Computed values

Formula, Case, Method, Average electron effective mass [m_e], experimental value
gamma-copper(I) bromide, (111)-plane biaxial strain: -1%, GFN1-xTB (tight binding), 0.32, unstrained CuBr (F-43m): electron mass = 0.21 m_e (quoted handbook value)